| crystal | symmetry | system | functional | remark | result | experimental value |
|---|---|---|---|---|---|---|
| Ag5Al | P4/mmm, tetragonal | at 6 gigapascals | DFT-r2SCAN | without LO-TO splitting | highest phonon wavenumber at q = 0 (without LO–TO splitting) 272 cm-1 | - |
| Ni6InSn5 | R32, rhombohedral | - | r²SCAN+rVV10 | - | density of states within about 0.4 eV of the Fermi energy 0.489 states/eV per atom | - |
| NaGeSb | P63mc, hexagonal | - | DFT-PBEsol | - | softest optical mode frequency at q = 0 (negative if unstable) 32.00 cm-1 | - |
| KHCl2 | R-3m, rhombohedral | - | DD-r²SCANH+SOC | - | theoretical smallest direct gap 9.214 eV | - |
| AgCuAl | I4mm | - | HSEsol | - | theoretical bandgap energy 0.0 eV | - |
| B4P2AsSb | R3m, rhombohedral | at 12 gigapascals | GFN1-xTB (tight binding) | - | cell volume per atom 12 Å^3/atom | - |
| kesterite Cu2ZnGeS4 | I-4 | +3% biaxial strain in the (110) plane | DFT-HSE06 | - | theoretical smallest direct gap 1.818 eV; E(ε) − E(0) 14.90 meV/atom; average in-plane stress (σ_xx + σ_yy)/2 (tensile > 0) 4.065 GPa | unstrained Cu2ZnGeS4 (I-4): band gap 2.11 eV (10 K, optical transmission) |
| ditantalum silicide | I4/mcm, tetragonal | +3% isotropic strain within the (001) plane | r²SCAN+rVV10 | - | density of states within about 0.2 eV of the Fermi energy 0.478 states/eV per atom | - |
| MgSc2Cu | P4/mmm, tetragonal | - | DFT-PBEsol | without LO-TO splitting | highest phonon wavenumber at q = 0 (without LO–TO splitting) 243 cm-1 | - |
| HfSnPtSe6 | R3, rhombohedral | +1.2% isotropic strain within the (0001) plane | PET-OMat-S+D3(BJ) (machine-learned potential) | - | softest optical mode frequency at q = 0 (negative if unstable) 36.57 cm-1 | - |
| Mg3MoP4 | Pmn21, orthorhombic | - | vdW-DF2 | - | theoretical bandgap energy 0.6 eV | - |
| InGa3P2Sb2 | C2, monoclinic | - | PET-OMat-S (machine-learned potential) | - | incompressibility 54 GPa | - |
| chalcopyrite lithium thioindate | - | - | PET-OMat-S+D3(BJ) (machine-learned potential) | - | E_f -1.0 eV per atom | - |
| FrInO2 | I-42d, tetragonal | uniaxial [100] strain of +2% | DFT-r2SCAN | - | ε(0) 13 | - |
| gallium oxide | Pnnm, orthorhombic | at the lattice parameters of Al2O3 | DFT-PBEsol | - | theoretical bandgap energy 1.5 eV | unstrained Ga2O3 (β, C2/m): band gap 4.6 eV |
| NbRu4Zn2Ge | P4/mmm, tetragonal | - | optB88-vdW | - | cell volume per atom 14 Å^3/atom | - |
| Li4OBrI | I4mm | - | DFT (LDA) | - | theoretical smallest direct gap 4.206 eV | - |
| WSn | P6/mmm | on the lattice of VSn | DFT-r2SCAN | - | average nearest-neighbor distance 2.743 Å; average of the 10 shortest interatomic distances from the W site 2.748 Å | - |
| Cd2Zr2Zn | I4/mmm | - | DFT-PBEsol | - | incompressibility 98 GPa | - |
| Zr2PdN | R-3m, rhombohedral | - | DFT-r2SCAN | doubtful | ω_p ∥ c 2.905 eV; ρ_0 × λ (∥ c) 22.95 10⁻¹⁶ Ω m² | - |
| dehydroxylated pyrophyllite (Al2Si4O11) | - | - | HSE06+D3(BJ) | - | softest optical mode frequency at q = 0 (negative if unstable) 79.31 cm-1 | - |
| Zr2W2C3 | Imm2, orthorhombic | - | PET-OMat-S (machine-learned potential) | - | incompressibility 243 GPa | - |
| SnGe3SeTe3 | R3m, rhombohedral | - | DFT (LDA) | - | E_f -0.1 eV per atom | - |
| PdCd2Au | Fmmm, orthorhombic | - | r²SCAN+SOC | - | cell volume per atom 18 Å^3/atom | - |
| TiTa2C2 | Immm, orthorhombic | - | DFT-HSE06 | - | incompressibility 239 GPa | - |
| SiGeTe2I2 | P-1, triclinic | - | BEEF-vdW | - | cell volume per atom 42 Å^3/atom | - |
| Ru3Cu2Al5 | P4/mmm, tetragonal | - | DFT-HSE06 | - | E_f -0.7 eV per atom | - |
| BeCdSSe | Pmm2, orthorhombic | - | r²SCAN+rVV10 | - | orientationally averaged effective hole mass (harmonic average) 0.396 m_e | - |
| MoB2 | P63/mmc | - | DFT-HSE06 | - | E_f -0.5 eV per atom | MoB2 (phase not stated): formation enthalpy -23 kcal/mol (298 K) |
| BaNiZn | P-6m2, hexagonal | - | DFT (LDA) | - | density of states within about 0.2 eV of the Fermi energy 0.484 states/eV per atom; avg. Fermi velocity v_F 4.514 10⁵ m/s | - |
| sulfur | P42/mnm, tetragonal | - | r²SCAN+D3(BJ) | - | volumetric mass density 2.353 g cm⁻³; average nearest-neighbor distance 1.885 Å; lattice parameter a 5.495 Å; mean radius of the first coordination shell around the sulfur site 1.885 Å | S (S8 molecular solid, Fddd): density 2.07 g/cm³ (298 K) |
| Na4BrCl3 | Amm2 | - | DFT-HSE06 | doubtful: the cell and its end members may not have kept one structure | mixing energy relative to NaBr and NaCl in the P42/mnm structure 2.289 meV/atom | - |